At the r2SCAN level, cubic TaCu63 (space group No. 225) shows a magnetic moment of 0.0 μB/atom. In the lab, Ca2CoSi2O7 (P-421m) shows a volume of 12.87 Å³/atom (diffraction). At the HSE06 level, Ca2CoSi2O7 (space group P-421m) shows a volume of 13 Å³/atom. At the r2SCAN level, orthorhombic Sc3Hf2Sb3 (space group No. 63) shows a volume of 24 Å³/atom. According to r2SCAN, triclinic Na4PbO4 (space group No. 2) has a formation energy of -1.4 eV/atom. At the r2SCAN level, tetragonal Fe3AlSi2 (space group No. 123) shows a density of 6.58 g/cm³, an energy above competing phases of 18 meV/atom, a cohesive energy of 4.76 eV/atom and a states at Fermi level of 0.51 per eV per atom. According to r2SCAN, the (001) monoclinic Sr2MgTeO6 surface (space group No. 12) has a surface energy of 1.4 J/m2. At the the study of adsorption in HSE06 (starting from r²SCAN's structures) level, the (112) orthorhombic W2CoB2 surface (space group No. 71) shows an adsorption energy of O by HSE06 of -1.298 eV. According to r²SCAN+rVV10, the (021) monoclinic Pb8Sn7IrTe16 surface (space group No. 8) has a surface energy of 0.3 J/m2. According to r2SCAN, the (21-30) hexagonal Y4InN3 surface (space group No. 194) has a work function of 2.5 eV. At the PBEsol level, V2InC (space group P63/mmc) shows a density of 7.32 g/cm³, an energy above competing phases of -25 meV/atom and a states at Fermi level of 0.60 per eV per atom. At the r²SCAN+rVV10 level, tetragonal Y2SnTe (space group No. 123) shows a theoretical band gap of 0.0 eV. At the r2SCAN level, ThFe5 (space group P6/mmm) shows a bulk modulus of 129 GPa. According to PBEsol, La6Ir2Pt (space group P-31m) has a theoretical band gap of 0.0 eV. According to r2SCAN, monoclinic Pd2Pt8Zn (space group No. 12) has a bulk modulus of 242 GPa. According to r²SCAN+U, triclinic Sr16Cu7MnO28 (space group No. 1) (remark: the magnetic order is undecided) has a largest atomic moment of 2.59 μB, a magnetisation of 0.06 T and a lead of parallel spins over the best other order of 0.0 meV per magnetic atom. At the r²SCAN+U level, Mg24Ni7MnO32 (space group Pm-3m) shows a largest atomic moment of 4.13 μB, a magnetisation of 0.06 T and a lead of parallel spins over the best other order of -135 meV per magnetic atom. According to r2SCAN, orthorhombic V3GeN (space group No. 63) has a bulk modulus of 210 GPa. According to r2SCAN, the (310) surface of Ti2Al (space group I4/mcm) has a surface energy of 1.6 J/m2. According to r²SCAN+rVV10, a neutral missing silver atom in tetragonal AgHg2GaSe4 (space group No. 121) (in the silver-rich limit) has a formation energy of 0.8 eV. At the r2SCAN level, tetragonal FeNi3Be2 (space group No. 123) shows a shear modulus of 114 GPa and a Young's modulus of 287 GPa. At the HSE06 level, rhombohedral Th3AsN3 (space group No. 148) shows a theoretical least direct gap of 1.09 eV and a theoretical band gap with spin-orbit coupling of 1.00 eV. According to r²SCAN+rVV10, the (10-1) monoclinic ZnIrB4C16N16 surface (space group No. 12) has a surface energy of 0.2 J/m2. According to r2SCAN, monoclinic Ba5Mg4Au4 (space group No. 12) (elements: metals) (remark: another defect is cheaper) has an energy of the cheapest swap of two unlike atoms of 1.01 eV. At the the study of doping limits (r²SCAN, against HSE06's band edges) level, triclinic ordered Hf0.875Ti0.125O2 (space group No. 2) shows a n-type doping limit below the conduction-band bottom of -0.17 eV and a p-type doping limit above the valence-band top of 0.96 eV.